Ag3Cu3Sn2 [P-6m2], +2.4% uniaxial strain along [1-100] by GGA-PBEsol => mean density of states in a window of roughly ±0.2 eV centred on EF 0.262 states/eV per atom, strain energy 2.529 meV/atom, uniaxial stress (tension positive) 2.004 GPa
In2B2N3P [Pmm2], at 2 GPa by GLLB-SC => electron effective mass 0.26 m₀
BiTaO2Se2 [Cmmm] by MACE-MPA-0 (machine-learned potential) => volume 20.1 Å3/atom
rhombohedral CoO3Sb [R3] by GGA-PBE => formation energy per atom -0.95 eV per atom
cubic Ba2BiGdO6 [Fm-3m] by PBE+U => unit cell dimension a 8.765 angstrom
fluorite-type PtSn2 by PET-OMat-S (machine-learned potential) => lowest zone-centre optic mode frequency (negative when imaginary) 114.1 cm⁻¹
tetragonal BiBrCl5Cs2In [I4mm], -2.25% uniaxial strain along [001] by GGA-PBE => mean strain normal to the load axis 0.215 %
cubic BN [F-43m] by GGA-PBEsol => calculated density 3.510 g cm⁻³, average nearest-neighbor distance 1.562 angstrom, unit cell dimension a 3.608 angstrom, ⟨d⟩ from the B site to its 4 NNs 1.562 angstrom; vs measured: density = 3.49 g/cm³ (cubic (c-BN)), a = 3.616 Å (zincblende, X-ray powder diffraction)
TaAs [P-6m2], +3% biaxial strain in the (0001) plane by optB88-vdW (remark: without LO-TO splitting) => ω_max(Γ) 235 cm⁻¹; vs measured: TaAs (I41md): highest zone-centre phonon = 261 cm⁻¹ (at room temperature, by polarised Raman scattering, on a single crystal)
VCoNiSi6 [I4mm] by GGA-PBEsol => mean density of states in a window of roughly ±0.2 eV centred on EF 0.318 states/eV per atom
rhombohedral F4InNa [R-3m] by GGA-PBE => bulk modulus K 55 GPa
brookite TiO2 [Pbca] by GGA-PBE => volume 11.0 Å3/atom; vs measured: volume = 10.72 Å³/atom (diffraction)
rhombohedral AlMgO4Sc [R3m] by GGA-PBEsol => volume 10.8 Å3/atom
BaGeO3 [R32] by GGA-PBE (remark: doubtful) => hole eff. mass (directional harmonic avg.) 2.128 m₀
orthorhombic Ga6NP5 [C222], +2.4% biaxial strain in the (001) plane, other dimensions held by PW91 => hole eff. mass (directional harmonic avg.) 0.160 m₀
PbSnSeTe [P4/mmm], -3% biaxial strain in the (001) plane by vdW-DF2 => strain energy 21.17 meV/atom, average of the two in-plane principal stresses (tension taken as positive) -3.428 GPa
orthorhombic O8TaTi2V [Pmmm] by r²SCAN => formation energy per atom -3.09 eV per atom
tetragonal LiMg [P4/mmm] by revPBE => ρλ along the c-axis 10.19 10⁻¹⁶ Ω m²
In3Ga4AlAs8 [Pm] by GGA-PBE => volume 25.9 Å3/atom
monoclinic Cd3HgS4 [Pm], at 4.5 GPa by GGA-PBEsol => volume 23.5 Å3/atom
Co3Fe [C2/m], +2.4% biaxial strain in the (001) plane, other dimensions held by SevenNet-0 (machine-learned potential) => strain energy 16.45 meV/atom, average of the two in-plane principal stresses (tension taken as positive) 9.643 GPa
cubic Cd4S3Se [Pm-3m] by GGA-PBEsol => unit cell dimension a 5.449 angstrom, calculated density 6.411 g cm⁻³, average nearest-neighbor distance 2.725 angstrom
tetragonal Al2RuTiW [I4mm] by GGA-PBEsol => volume 14.6 Å3/atom
HfSnS4 [P3m1], +0.75% shear strain between [1-100] and [11-20] by rev-vdW-DF2 (remark: doubtful) => electron effective mass 0.56 m₀
TaMnB2 [Amm2], +1.5% biaxial strain in the (010) plane, other dimensions held by r²SCAN => mean density of states in a window of roughly ±0.2 eV centred on EF 0.261 states/eV per atom, mean Fermi velocity ⟨vF⟩ 4.107 10⁵ m/s, spin polarisation of the electronic states near the Fermi level 13.53 %, highest spin moment of any atom 2.484 μB
orthorhombic Ge3Si2Sn [Imm2] by RPBE (remark: doubtful: it includes the strain energy of another functional's geometry) => formation energy per atom 0.06 eV per atom
Ti3Ni12Ga [P-6m2] by GGA-PBE => net magnetic moment μ 0.00 μ_B/atom
Mo3ReS5Se3 [Pm], -1% uniaxial strain along [010] by PBE+D3(BJ) => unit cell dimension a 5.532 angstrom, lattice constant b 3.158 angstrom, lattice constant c 12.36 angstrom, calculated density 6.700 g cm⁻³, average nearest-neighbor distance 2.422 angstrom, smallest first-neighbour distance of rhenium 2.368 angstrom
rhombohedral Mn2NbO6V [R3] by GGA-PBEsol (remark: not the ground state; doubtful) => mean density of states in a window of roughly ±0.2 eV centred on EF 0.785 states/eV per atom, spin polarisation of the electronic states near the Fermi level -1.05 %
orthorhombic AlN3Sc2 [Immm], -0.5% biaxial strain in the (001) plane by PET-OMat-S (machine-learned potential) => strain energy 0.804 meV/atom, average of the two in-plane principal stresses (tension taken as positive) -2.432 GPa
hexagonal AgO2Y [P6_3/mmc] by GGA-PBE => lowest zone-centre optic mode frequency (negative when imaginary) 30.84 cm⁻¹, direction-averaged optical dielectric constant 4.915, zero-frequency electronic refractive index (directional average) 2.217
hexagonal GaHf2Zr3 [P-6m2] by GGA-PBE (remark: doubtful: it includes the strain energy of another functional's geometry) => formation energy per atom -0.09 eV per atom